PbTi$_2$HfO$_6$ in P4/mmm
functional: WC
remark: doubtful
DOS within ~0.2 eV of E$_F$: 0.364 states/eV per atom

SnSiO$_4$ in Pmn2$_1$, biaxially strained by -1% in the (001) plane
functional: HSE06@PBE
calculated band gap E$_g$: 3.67 eV

hcp rhenium in P6$_3$/mmc, biaxially strained by +1.5% in the (0001) plane
functional: PBEsol
lattice parameter a: 2.792 Å
c lattice constant: 4.393 Å
mass per unit volume: 20.85 g/cm3
mean nearest-neighbour (NN) spacing: 2.725 Å
smallest first-neighbour distance of rhenium: 2.725 Å
maximum distance from Re to its first-shell neighbors: 2.792 Å
observed: unstrained Re (hcp, P63/mmc): a = 2.76, c = 4.46 Å (298 K); unstrained Re (hexagonal, P63/mmc): density 21 g/cm³ (293.15 K)

Nb$_5$Al$_2$C$_3$ in R$\bar{3}$m, biaxially strained by +2.25% in the (0001) plane
functional: SCAN
volume per atom: 14.3 Å^3/atom

HfMoS2Te2 in P3m1
functional: LDA
formation energy from the elements: -0.83 eV atom⁻¹

WMoN$_2$ in P3m1, biaxially strained by -2% in the (0001) plane
functional: SevenNet-0 (machine-learned potential)
volume per atom: 10.0 Å^3/atom

IrCoNi$_2$Si$_4$ in Pm
functional: PBE
volume per atom: 12.7 Å^3/atom

HfPbSe$_2$Te$_2$, freestanding sheet, at the lattice parameters of HfSnSe$_2$Te$_2$
functional: PBE
DOS within ~0.2 eV of E$_F$: 0.392 states/eV per atom

sodium orthoantimonate (Na$_3$SbO$_4$) in P$\bar{4}$3n, biaxially strained by +1% in the (111) plane
functional: PET-OMat-S (machine-learned potential)
volume per atom: 15.8 Å^3/atom
observed: unstrained Na3SbO4 (P2/c): volume 12.21 Å³/atom (diffraction)

lanthanum lutetium oxide (LaLuO$_3$) in P6$_3$/mmc, at a pressure of 4 GPa
functional: PBEsol+D3
enthalpy relative to the R$\bar{3}$c phase: 32.72 meV per atom

SnSi7 in Pm, +1% biaxial strain in the (001) plane
functional: PBEsol
lattice parameter a: 6.547 Å
lattice constant b: 3.955 Å
c lattice constant: 6.765 Å
mass per unit volume: 2.989 g/cm3
mean nearest-neighbour (NN) spacing: 2.384 Å
smallest first-neighbour distance of silicon: 2.318 Å

stannite CZTS
functional: PBE
lattice parameter a: 5.464 Å
c lattice constant: 10.96 Å
mass per unit volume: 4.460 g/cm3
mean nearest-neighbour (NN) spacing: 2.343 Å
smallest first-neighbour distance of zinc: 2.376 Å
maximum distance from Zn to its first-shell neighbors: 2.376 Å
observed: a = 5.427, c = 10.848 Å (kesterite, powder, X-ray diffraction), density 4.54 g/cm³ (kesterite, powder, measured density, not X-ray, direct density measurement)

nickel disilicide (NiSi$_2$) in Fm$\bar{3}$m, biaxially strained by +2% in the (001) plane
functional: PBE
DOS within ~0.2 eV of E$_F$: 0.292 states/eV per atom
avg. Fermi velocity v$_F$: 6.734 10⁵ m/s

GeSn$_2$C$_3$ in P3m1, at a pressure of 6 GPa
functional: rev-vdW-DF2
calculated band gap E$_g$: 0.00 eV

Cs$_2$Sn$_2$Cl$_3$Br$_3$ in P$\bar{4}$m2
functional: PBE
formation energy from the elements: -1.40 eV atom⁻¹

tantalum arsenide (TaAs) in F$\bar{4}$3m
functional: HSE06
calculated band gap E$_g$: 0.00 eV

Li$_2$TaNbO$_6$ in C2
functional: LDA
calculated band gap E$_g$: 3.65 eV

TaRu$_3$ in Pm$\bar{3}$m
functional: SevenNet-0 (machine-learned potential)
volume per atom: 14.9 Å^3/atom

SnWO$_5$ in Pm, biaxially strained by +1.6% in the (001) plane
functional: r2SCAN
volume per atom: 13.9 Å^3/atom

Hf$_3$TiC$_4$ in Pm$\bar{3}$m
functional: PBEsol
lowest zone-center optical phonon frequency (negative if imaginary): 154.7 cm-1

potassium iodide (KI) in Fm$\bar{3}$m
functional: SCAN
ν (Hill average): 0.280
aggregate compressional wave velocity V$_P$: 2.685 km/s
transverse sound velocity v$_t$ of the polycrystalline aggregate: 1.485 km/s
θ$_D$ from the mean sound velocity: 139.6 K
observed: Poisson's ratio 0.29 (NaCl structure, polycrystal, 298 K, Voigt-Reuss-Hill average of single-crystal constants, from single-crystal elastic constants), longitudinal speed of sound 2.623 km/s, transverse speed of sound 1.387 km/s (rock salt, single crystal, 298 K, Hill average of single-crystal constants, ultrasonic pulse), Debye temperature 132 K (limit as T approaches 0 K)

ScTaO4 in Pnc2, -0.8% uniaxial strain along [001]
functional: PBEsol
maximum distance from O to its first-shell neighbors: 2.142 Å
mean transverse normal strain: 0.234 %

rutile-type iridium oxide, at a pressure of 8 GPa
functional: PBEsol
bulk resistivity × MFP, c direction: 15.07 10⁻¹⁶ Ω m²

ZnIn2Se4 in I-4, +1% biaxial strain in the (001) plane
functional: HSE06+D3(BJ)
calculated E$_g$ (direct): 1.944 eV
observed: unstrained ZnIn2Se4 (thiogallate, I-4): smallest direct gap 1.82 eV (300 K, optical)